Computed values

LiNi5O6 in C2/m, (131) surface / DFT (r2SCAN) / surface energy 0.98 J/m²
ZrTiCo₂ in Fm3̄m, no. 225 / DFT (r2SCAN) / shear elastic modulus 69 GPa / E-modulus 179 GPa
Tl₂SrS₂ in R3̄m, no. 166 / rev-vdW-DF2 / magnetic moment 0.00 Bohr magnetons per atom
vacancy-ordered double perovskite cesium hafnium iodide / r2SCAN+rVV10 / volume per atom 43.1 Å3/atom; vs measured: volume = 43.46 Å³/atom (diffraction)
Hg₃CrO₆ in R3m, no. 160 / hybrid DFT (HSE06) / calculated E_g 2.16 eV
Mg₆NbSb₂N₉ in C2/m, no. 12 / hybrid DFT (HSE06) / calculated E_g 2.77 eV
trimanganese silicide in I4mm, no. 107 / DFT (r2SCAN) / E_f -0.22 eV per atom; vs measured: Mn3Si (Fm-3m): formation enthalpy = -136.8 kJ/mol
Ba3Ge2Se2 in Amm2 / r2SCAN+rVV10 / calculated density 4.67 g/cc / formation energy with respect to competing phases 164 meV/atom / cohesive energy of the solid 4.36 eV per atom
MgInSbTe in Pmn2₁, no. 31 / r2SCAN+rVV10 / shear elastic modulus 17 GPa / E-modulus 44 GPa
Zn3BN3 in P63/m / DFT (r2SCAN) / r2SCAN electronic dielectric constant 5.01
orthorhombic SmVO₃ / r2SCAN+U (remark: 4f levels left out) / calculated E_g 1.30 eV
CuGeAsTe in P3̄m1, no. 164 / r2SCAN+rVV10 / magnetic moment 0.00 Bohr magnetons per atom
(101̄16) SrLa₂Y₅NiBi₆S₂ surface in R3m, no. 160 / RPBE / ΔE_ads(OH) at the RPBE level -1.37 eV / ΔE_ads(CO) at the RPBE level -1.58 eV / OH adsorption energy minus CO adsorption energy using the RPBE functional 0.20 eV
Zr3Pt4 in R-3, (11-20) surface / DFT (r2SCAN) / surface energy 1.65 J/m²
NaLi17Cu9Sn9 in P3m1 / a learned potential, on slabs that it relaxed and DFT didn't / ⟨γ⟩_Wulff (MLIP-relaxed slabs, not DFT-relaxed) 0.57 J/m² / relative area of the predominant {hkl} family on the equilibrium crystal shape (ECS), from MLIP-optimized slabs without DFT reoptimization 53 % / flatness of the Wulff polyhedron based on surface slabs relaxed only with a machine-learned force field 2.19 / Wulff shape elongation (MLIP-relaxed slabs, no DFT relaxation) 1 / Wulff particle sphericity Ψ (surface slabs relaxed by a machine-learning force field, not DFT) 0.79
CrRh₂Se₄ in C2/m, no. 12 / DFT (r2SCAN) / E_f -0.56 eV per atom
Ba5BeTa24O66 in P1, compare: mixture / PBEsol against the same mixture relaxed again / E(compound) − E(competing-phase mixture) in PBEsol 8 meV/atom
La₂Sc₃RuSn₂ in P4/mmm, no. 123, nitrogen in an interstitial position / DFT (r2SCAN) / single-atom nitrogen binding energy in the host 4.33 eV / change in cell volume induced by one extra nitrogen atom -2.1 Å^3 / change in the cell's net magnetic moment due to a single nitrogen interstitial -1.58 μB
La₂CuPd₅S₈ in Pmmm, no. 47 / DFT (PBEsol) / volume per atom 18.6 Å3/atom
rhombohedral mercury titanate in R3c, no. 161 / r2SCAN+rVV10 / shear elastic modulus 69 GPa / E-modulus 181 GPa
Sc3As2S in Immm / DFT (r2SCAN) / magnetic moment 0.00 Bohr magnetons per atom
HfTi₅C₃ in C2/m, no. 12 / DFT (r2SCAN) / bulk modulus B 190 GPa
PbMg₂O₄ in Pnma, no. 62 / DFT (r2SCAN) / calculated density 6.39 g/cc / formation energy with respect to competing phases 128 meV/atom / cohesive energy of the solid 4.52 eV per atom
RbPb₂₆Se₂₆F in R3m, no. 160 / HSEsol / volume per atom 28.4 Å3/atom